Task: estimate the DFT-r2SCAN result for Sc<sub>3</sub>TiPt<sub>2</sub> in P4/mmm, No. 123.
Answer: enthalpy of formation -0.8 eV atom⁻¹

Task: estimate the RPA@r²SCAN result for MgCo<sub>2</sub>In in P4/mmm, No. 123.
Answer: enthalpy of formation 0.1 eV atom⁻¹

Q: What does DFT-r2SCAN give for Mg<sub>3</sub>ZnSeSTe<sub>2</sub> in Pm, No. 6 (2 + 2 superlattice)?
A: The enthalpy of formation is -1.1 eV atom⁻¹.

Task: estimate the DFT-r2SCAN result for Nb<sub>6</sub>GaPt in Pm-3, No. 200.
Answer: enthalpy of formation -0.4 eV atom⁻¹

Q: What does PET-OMat-S (machine-learned potential) give for HfMn<sub>2</sub>As<sub>2</sub> in I4/mmm, No. 139?
A: The enthalpy of formation is -0.3 eV atom⁻¹.

Q: What does BLYP give for Ni<sub>2</sub>In<sub>3</sub> in P-3m1, No. 164 (remark: doubtful: it includes the strain energy of another functional's geometry)?
A: The enthalpy of formation is 0.0 eV atom⁻¹.
When it is measured, the formation enthalpy is -103.6 kJ/mol (298.15 K, experimental value quoted from Schmid).

Q: What does MS0 give for ordered ZnTe₀.₂₅S₀.₂₅Se₀.₅ in #82 ((1+1) SL) (remark: doubtful: it includes the strain energy of another functional's geometry)?
A: The enthalpy of formation is -0.6 eV atom⁻¹.

Q: What does DFT-PBEsol give for Ti4GeB2P in P-6m2?
A: The enthalpy of formation is -0.7 eV atom⁻¹.

Task: estimate the SCAN+rVV10 result for Zn<sub>4</sub>S<sub>2</sub>TeSe in P222<sub>1</sub>, No. 17 (2 + 2 superlattice) (remark: doubtful: it includes the strain energy of another functional's geometry).
Answer: enthalpy of formation -0.8 eV atom⁻¹

Q: What does DFT-PBEsol give for Fe<sub>3</sub>Pd<sub>4</sub>Ni in I4/mmm, No. 139?
A: The enthalpy of formation is 0.0 eV atom⁻¹.

Task: estimate the PET-OMAD-S (machine-learned potential) result for RbGaAsH in P6<sub>3</sub>mc, No. 186.
Answer: enthalpy of formation -0.4 eV atom⁻¹

Q: What does DFT (LDA) give for La<sub>2</sub>Lu<sub>2</sub>SiGeO in I4mm, No. 107 (1 + 1 superlattice) (remark: doubtful: it includes the strain energy of another functional's geometry)?
A: The enthalpy of formation is -1.5 eV atom⁻¹.

Task: estimate the PET-OMat-S (machine-learned potential) result for HgInGaS<sub>4</sub> in I-4, No. 82 (1 + 1 superlattice).
Answer: enthalpy of formation -0.5 eV atom⁻¹

Task: estimate the DFT-HSE06 result for Ba2BiSbO6 in Cm (2 + 2 superlattice).
Answer: enthalpy of formation -2.0 eV atom⁻¹

Q: What does MS-B86bl give for Ir<sub>2</sub>GaGe in Pmc2<sub>1</sub>, No. 26 (1 + 1 superlattice) (remark: doubtful: it includes the strain energy of another functional's geometry)?
A: The enthalpy of formation is -0.3 eV atom⁻¹.

Task: estimate the DFT (LDA) result for AlVO<sub>4</sub> in Fd-3m, No. 227 (remark: doubtful: it includes the strain energy of another functional's geometry).
Answer: enthalpy of formation -2.8 eV atom⁻¹

Task: estimate the vdW-DF-cx result for antiperovskite Ca<sub>3</sub>SnO in Pm-3m, No. 221 (remark: doubtful: it includes the strain energy of another functional's geometry).
Answer: enthalpy of formation -1.9 eV atom⁻¹

Q: What does PET-MAD-S 1.6 (machine-learned potential) give for BaLaCuS<sub>3</sub> in P2<sub>1</sub>/m, No. 11?
A: The enthalpy of formation is -2.0 eV atom⁻¹.

Q: What does DFT-r2SCAN give for anti-ThCr2Si2-type Gd<sub>2</sub>BiO<sub>2</sub>?
A: The enthalpy of formation is -2.9 eV atom⁻¹.

Task: estimate the DFT-r2SCAN result for CrTi2HfN4 in Cm (remark: doubtful: it includes the strain energy of another functional's geometry).
Answer: enthalpy of formation -1.6 eV atom⁻¹

Q: What does DFT-r2SCAN give for YNi2In in Pmma?
A: The enthalpy of formation is -0.5 eV atom⁻¹.

Task: estimate the DFT-r2SCAN result for ScNiGa in Imma.
Answer: enthalpy of formation -0.6 eV atom⁻¹

Task: estimate the DFT-r2SCAN result for A15 Ta<sub>3</sub>Au in Pm-3n, No. 223.
Answer: enthalpy of formation -0.1 eV atom⁻¹

Task: estimate the DFT-r2SCAN result for LaZrScSi in Amm2, No. 38 (1 + 1 superlattice).
Answer: enthalpy of formation -0.5 eV atom⁻¹